First-principles data

AgCuSb (F-43m, no. 216) was studied in r²SCAN, where its volume equals 19.5 A^3/atom.

Tl2O2ClBr (Pmm2) was studied in r2SCAN+D3(BJ), where its volume equals 22.1 A^3/atom.

Zr6CO5 (P4/mmm) was studied in SevenNet-l3i5 (machine-learned potential) (remark: without LO-TO splitting), where its highest-frequency Γ mode without LO–TO splitting equals 575 cm-1.

Pd3Cu5 (Cmmm, no. 65) (+1.6% uniaxial strain along [001]) was studied in MEAM (force field), where its volume equals 12.4 A^3/atom.

Within PBEsol, Ba2N2Cl (C2/c, no. 15) is found to have a volume of 22.6 A^3/atom.

ZnWO4 (I4_1/a, no. 88) was studied in r²SCAN, where its total (electronic + ionic) dielectric constant equals 20.4. In experiments on ZnWO4 (P2/c), the static permittivity is 15 (microwave permittivity).

Within LDA+SOC, LaIrH6 (R-3m, no. 166) is found to have a directionally averaged hole effective mass (harmonic mean) of 0.429 m₀.

Within LDA, Ag6P2O6SeS (R3, no. 146) is found to have a ΔEf of -0.38 eV/atom.

Within r²SCAN, Ca3MgTe4 (Pm-3m, no. 221) is found to have a directionally averaged hole effective mass (harmonic mean) of 0.307 m₀, a G_VRH of 27.02 GPa, a VRH-averaged elastic modulus E of 66.64 GPa, a highest Γ-point phonon frequency of the simulation cell of 183.6 cm-1, an enthalpy of mixing ΔH_mix from the Fm-3m end members CaTe and MgTe of 37.93 meV/atom and a VRH Poisson's ratio of 0.233.

Within r²SCAN, Lu2SbO2 (I4/mmm, no. 139) (on the lattice of La2SbO2) is found to have a DOS near EF (about ±0.2 eV) of 0.145 states/eV per atom, an isotropically averaged Drude plasma energy of 4.194 eV, a basal-plane Drude plasma energy ħω_p of 5.136 eV, an unscreened plasma frequency along c of 0.126 eV, a ρ × λ (directional average) of 28.89 10⁻¹⁶ Ω m² and a (ρλ)_ab of 19.27 10⁻¹⁶ Ω m².

TaNbRuCu (P2/m, no. 10) was studied in PBEsol, where its VRH Poisson's ratio equals 0.362, its longitudinal sound velocity vl (polycrystalline) equals 5.128 km s⁻¹, its aggregate shear-wave velocity VS equals 2.382 km s⁻¹ and its ΘD (elastic) equals 323.6 K.

CaMg3Se4 (Cm, no. 8) (at 3 GPa) was studied in r2SCAN+D4, where its direction-averaged optical dielectric constant equals 4.619 and its long-wavelength index of refraction (isotropic average) equals 2.149.

Within LDA, LaPdIn2 (Cmcm) (remark: doubtful: it includes the strain energy of another functional's geometry) is found to have a ΔEf of -0.70 eV/atom.

Within r2SCAN+rVV10, KrH2 (P4_2/mnm, no. 136) (remark: doubtful) is found to have a nearest-neighbor distance averaged over all atoms of 1.525 angstrom, a lattice constant a of 4.898 angstrom and a unit cell dimension c of 6.895 angstrom.

CoNi2Pd (R-3m, no. 166) was studied in PET-OMat-S (machine-learned potential), where its bulk modulus K equals 187 GPa.

Within GW (G₀W₀@PBE), KNa2Sb (Fm-3m, no. 225) is found to have a computed Eg of 1.59 eV. When KNa2Sb (Fm-3m) is measured, the band gap is 1.0 eV.

Within PBEsol, V2CSi (Pmn2_1, no. 31) is found to have a DOS near EF (about ±0.2 eV) of 0.528 states/eV per atom, a G_VRH of 98.06 GPa, a VRH-averaged elastic modulus E of 249.8 GPa, a VRH Poisson's ratio of 0.274, a longitudinal sound velocity vl (polycrystalline) of 7.753 km s⁻¹ and an aggregate shear-wave velocity VS of 4.328 km s⁻¹.

SrCu2 (P6/mmm, no. 191) (on the lattice of SrZn2) was studied in HSE06, where its DOS near EF (about ±0.2 eV) equals 0.328 states/eV per atom and its Fermi velocity averaged over the Fermi surface equals 8.182 10⁵ m/s.

Within r²SCAN, ZrNbVN3 (P6_322, no. 182) is found to have a mass density of 7.051 g/cm3, a nearest-neighbor distance averaged over all atoms of 2.199 angstrom, a lattice constant a of 5.208 angstrom, a unit cell dimension c of 5.557 angstrom and an average V-site bond length (6 nearest neighbors) of 2.174 angstrom.

Within PET-OMat-S (machine-learned potential), Mn5Fe (P-62m, no. 189) is found to have a volume of 10.7 A^3/atom.

Within r²SCAN, TaRh3 (P6_3/mmc, no. 194) is found to have a mass density of 14.09 g/cm3, a nearest-neighbor distance averaged over all atoms of 2.710 angstrom, a lattice constant a of 5.497 angstrom, a unit cell dimension c of 4.410 angstrom and an average Ta-site bond length (12 nearest neighbors) of 2.739 angstrom.

ZrTiSb2O (C2/m, no. 12) was studied in LDA, where its volume equals 20.1 A^3/atom.

Within LDA+SOC, Be5Sc (P6/mmm, no. 191) is found to have a DOS near EF (about ±0.2 eV) of 0.288 states/eV per atom.

YAgSe2 (P-42_1m, no. 113) was studied in PET-MAD-S 1.6 (machine-learned potential) (remark: without LO-TO splitting), where its highest-frequency Γ mode without LO–TO splitting equals 202 cm-1.

Within LDA, RbNa2As (Fm-3m) is found to have a me* of 0.04 m₀.

In3GaSe2S2 (R3m, no. 160) (-1.5% uniaxial strain along [11-20]) was studied in r2SCAN+D3(BJ), where its lattice constant a equals 3.873 angstrom, its unit cell dimension c equals 49.38 angstrom, its mass density equals 4.989 g/cm3, its nearest-neighbor distance averaged over all atoms equals 2.530 angstrom, its shortest bond length from In to its first coordination sphere equals 2.516 angstrom and its largest In–ligand distance in the first coordination shell equals 2.782 angstrom.

Within r²SCAN, InGa4Bi5 (I-4m2, no. 119) (on the lattice of InGa4Sb5) (remark: without LO-TO splitting) is found to have a highest-frequency Γ mode without LO–TO splitting of 214 cm-1.

Within r²SCAN, VRhZn (P4/nmm) (remark: doubtful: the average over energy may be far from the value at the Fermi level itself, and can even change the other way) is found to have a DOS near EF (about ±0.2 eV) of 0.644 states/eV per atom.

RbAgPbF6 (P312, no. 149) was studied in PBEsol, where its frequency of the lowest Γ-point optical mode (negative values denote imaginary frequencies) equals 34.11 cm-1.

PtAu4 (I4/m, no. 87) (+1.5% biaxial strain in the (100) plane) was studied in r²SCAN (remark: without LO-TO splitting), where its highest-frequency Γ mode without LO–TO splitting equals 136 cm-1.

Within r²SCAN, Ti4C2GeAl (P-6m2) is found to have a ρph(300 K) in the ab plane of 15.24 μΩ·cm, a phonon-limited resistivity along the c axis at 300 K of 28.88 μΩ·cm, a dimensionless electron–phonon coupling λel-ph of 0.245 and an electronic mean free path at T = 300 K of 10.05 nm.

CsYTeSe (R3m, no. 160) was studied in r²SCAN, where its mass density equals 4.929 g/cm3, its nearest-neighbor distance averaged over all atoms equals 3.143 angstrom, its lattice constant a equals 4.374 angstrom, its unit cell dimension c equals 26.13 angstrom and its average Y-site bond length (6 nearest neighbors) equals 3.010 angstrom.